Calculated properties

In experiments on KAsF6 (R-3m), the volume is 14.11 Å³/atom (diffraction). Calculations on KAsF₆ (space group R3̄m, no. 166) with r2SCAN+D3(BJ)-ATM yield an average volume per atom of 13.8 A^3/atom.

With r2SCAN+SOC, we obtain for the (001) surface of LuMoO4Cl (space group P-1) (13.0 Å film) an IP of 8.27 eV.

With AM05, we obtain for intermetallic NbVIr₆ (space group P6̄m2, no. 187) an average volume per atom of 14.1 A^3/atom.

Calculations on the chromium tungsten osmium sulfide CrW₅Os₂S₈ (space group P1, no. 1) with MACE-MPA-0 (machine-learned potential) yield an average volume per atom of 15.6 A^3/atom.

With DFT (PBEsol), we obtain for the (100) surface of lead cadmium sulfide Pb₃CdS₄ (space group Imm2, no. 44) (10.1 Å thick film) an electron affinity χ of 4.32 eV.

Calculations on the (11-20) surface of Zr4SnC2Se (space group P-6m2) (6.8 Å film) with HSE03 yield a workfunction of 3.23 eV.

Calculations on the (001) surface of Nb6Mo5Pt (space group Immm) (13.5 Å film) with r2SCAN meta-GGA yield a specific surface energy of 3.00 J/m².

With DFT (PBEsol), we obtain for the hafnium aluminum phosphide Hf₄AlP (space group P4/mcc, no. 124) an electronic density of states near the Fermi level (within about 0.4 eV) of 0.615 states/eV per atom.

Calculations on intermetallic CoNiCu(110) surface (space group P4mm, no. 99) (5.2 Å thick film) with HSE06 hybrid DFT yield a workfunction of 4.26 eV.

With BLYP, we obtain for Zn2In3MnS8 (space group R-3m) a theoretical energy gap of 0.00 eV.

Calculations on a Bi dopant on a Sb site (BiSb) in gold indium tin antimonide Au₂In₂SnSb (space group P4̄m2, no. 115) (1 out of 4) with DFT (PBEsol) yield a substitution energy of 0.02 eV.

In the lab, ZrO2 (phase not stated) shows an electron affinity of 2.5 eV. Calculations on the (110) surface of baddeleyite (ZrO₂) (10.9 Å thick film) with DFT (PBEsol) yield an electron affinity χ of 2.19 eV.